Simulation summary

DFT (r2SCAN) gives SrTa2N4 (P2/m) a net magnetic moment μ of 0.00 Bohr magnetons per atom. DFT (r2SCAN) predicts that SnMg2S4 (I-4, no. 82) has a conduction-band effective mass of 0.37 mₑ. vdW-DF-cx gives Ge2As2Te2Se3 (P-3m1, no. 164) a volume of 24.1 A^3/atom. r2SCAN+D4 predicts that Li3N3O8 (P1, no. 1) has a ρ of 2.22 g/cm³. r2SCAN, on the structure from HSE06, of the electrons alone, at long wavelengths gives PbTiB2O6 (R-3, no. 148) a r2SCAN refractive index of 2.156 and a r2SCAN birefringence of 0.110. DFT (r2SCAN) gives Be2Th3Ge3H (P-62m, no. 189) a minimum over directions of the r2SCAN phonon-limited resistivity ρ at 300 K of 57.04 μΩ cm, a resistivity ratio of the least conductive to the most conductive direction at the r2SCAN level of 1.91, a ρ_ph(77 K) from Ziman's formula with r2SCAN of 8.73 μΩ cm, a phonon-limited (1/ρ)(dρ/dT) at T = 300 K of 0.38 % per K, a Drude relaxation time at 300 K (r2SCAN) of 12.5 fs and a Drude plasma frequency calculated with r2SCAN of 2.40 eV. r2SCAN+rVV10 gives NaCl-type TlBr a computed E_g^dir of 2.29 eV. As measured, TlBr (Pm-3m) has a smallest direct gap of 3.05 eV (optical). DFT (r2SCAN) gives In2AuNa (Cmcm, no. 63) a volume of 23.1 A^3/atom.